Calculated properties

Ir2NbHfO8 [C2/m], uniaxial [001] strain of +2%, laterally clamped
functional: DFT (PBE)
density of states N(E) averaged over approximately EF ± 0.4 eV: 0.320 states/eV per atom
strain-induced change in total energy: 3.703 meV atom⁻¹
longitudinal stress in uniaxial tension (+) or compression (−): 5.478 GPa

NiCoHfSi2 [I-4m2]
functional: DFT (PBE)
remark: doubtful: it includes the strain energy of another functional's geometry
formation enthalpy: -0.71 eV per atom

AlGa2InAs4 [P-4m2], -1.2% uniaxial strain parallel to [100]
functional: GFN1-xTB (tight binding)
volume per atom: 23.8 A^3/atom

ScP [P63/mmc]
functional: DFT (PBEsol)
compression modulus: 79 GPa

In4AlP5 [R3m], +2% uniaxial strain along [0001]
functional: PET-OMat-S+D3(BJ) (machine-learned potential)
volume per atom: 24.7 A^3/atom

InSc2YN4 [R-3m], +1% (10-10) biaxial strain
functional: DFT (PBEsol)
harmonic mean of the directional hole effective masses: 0.407 m_e
strain-induced change in total energy: 2.874 meV atom⁻¹
mean in-plane stress (negative in compression): 3.880 GPa

cubic perovskite TiBaO3, -0.75% (001) biaxial strain
functional: rigid-ion Morse (force field)
strain-induced change in total energy: 0.960 meV atom⁻¹
mean in-plane stress (negative in compression): -1.617 GPa

Nb4AsP3 [Cm], +1.6% (100) biaxial strain
functional: DFT (PBE)
strain-induced change in total energy: 8.619 meV atom⁻¹
mean in-plane stress (negative in compression): 5.421 GPa

Hg3SSeTe [P3m1]
functional: revPBE
volume per atom: 32.2 A^3/atom

Al4Se3S [P3m1]
functional: r2SCAN meta-GGA
CBM effective mass: 0.49 m_e

Pb2Cs2Cl3Br3 [P-4m2]
functional: PBE+D3
CBM effective mass: 0.22 m_e

AgLiCSe3 [Cc]
functional: revPBE
volume per atom: 23.3 A^3/atom

RuVO4 [Cmmm], at the lattice parameters of NbRuO4
functional: DFT-LDA
density of states N(E) averaged over approximately EF ± 0.2 eV: 0.957 states/eV per atom
degree of spin polarisation around EF: 33.07 %
highest spin magnetic moment among all atomic sites: 0.434 Bohr magnetons

Th3P4-type Hf3N4, -2% (111) biaxial strain
functional: PET-MAD-S 1.6 (machine-learned potential)
strain-induced change in total energy: 10.61 meV atom⁻¹
mean in-plane stress (negative in compression): -8.105 GPa

Ge3Si [C2/m], +1.6% biaxial strain in the (100) plane, other dimensions held
functional: GFN1-xTB (tight binding)
lowest zone-center optical phonon frequency (negative if imaginary): 74.33 cm-1

AlGa2SbAs2 [Cm]
functional: r2SCAN meta-GGA
theoretical bandgap energy: 1.00 eV

alpha-Ge3N4, -0.5% (0001) biaxial strain
functional: DFT-LDA
volume per atom: 12.1 A^3/atom

In2Au3Pd2Si3 [P2/m]
functional: DFT (PBE)
remark: doubtful
density of states N(E) averaged over approximately EF ± 0.2 eV: 0.334 states/eV per atom

SnSTe [P3m1]
functional: rVV10
mass density: 5.502 g/cc
⟨dNN⟩: 2.821 angstrom
lattice constant a: 3.947 angstrom
unit-cell parameter c: 24.91 angstrom
first-shell ⟨d⟩ at the Sn site: 2.796 angstrom

BaTeO4 [F-43m]
functional: DFT (PBE)
formation enthalpy: -1.16 eV per atom

Zn3Cd4SeTe6 [R3m]
functional: PET-MAD-S 1.6 (machine-learned potential)
remark: without LO-TO splitting
highest phonon wavenumber at q = 0 (without LO–TO splitting): 195 cm-1

TaTi [Cmmm], (001)-plane biaxial strain: +3%, cell clamped out of plane
functional: DFT (PBE)
density of states N(E) averaged over approximately EF ± 0.2 eV: 1.855 states/eV per atom
mean Fermi velocity ⟨vF⟩: 3.394 10⁵ m/s

Ni [Fm-3m]
functional: DFT (PBEsol)
stiffness matrix element C12: 185.5 GPa
stiffness matrix element C44: 152.3 GPa
highest spin magnetic moment among all atomic sites: 0.708 Bohr magnetons
Hill-averaged Poisson ratio: 0.293
vL (polycrystal): 6.370 km/s
shear sound speed (polycrystalline): 3.446 km/s
observed: C12 = 150 GPa (fcc, single crystal, 300 K), C44 = 118.5 GPa (298 K), ordered moment = 0.62 μB (for Ni, neutron scattering), Poisson's ratio = 0.31 (polycrystal, 295 K), longitudinal speed of sound = 6040 m/s (298 K), transverse speed of sound = 3 km/s (polycrystal, 295 K)

In2SeS [P-3m1]
functional: DFT (PBE)
CBM effective mass: 0.10 m_e